formula	symmetry	method	remark	result	measured
L12 ScGa3	Pm-3m	GGA-PBEsol	doubtful	total EPC strength λ 0.591	electron–phonon coupling constant = 0.45 (by McMillan's formula, inverted McMillan formula from Tc and the Debye temperature)
hexagonal PdSe (palladium monoselenide)	P6_3/mmc	GGA-PBEsol	-	phonon-induced electrical resistivity parallel to the basal plane at 300 K 46.38 micro-ohm cm; phonon-induced electrical resistivity in the c direction at 300 K 27.11 micro-ohm cm; total EPC strength λ 0.848; electronic MFP λ_e (T = 300 K) 4.208 nm	-
tetragonal YLuPt2Sb2	P-4m2	LDA	-	alloy formation enthalpy from the F-43m parent compounds YPtSb and LuPtSb 1.002 meV per atom	-
hexagonal ordered Hg0.5Zn0.5S	P6_3mc	Stillinger-Weber (force field)	-	softest optical mode frequency at q = 0 (negative if unstable) 39.14 1/cm	-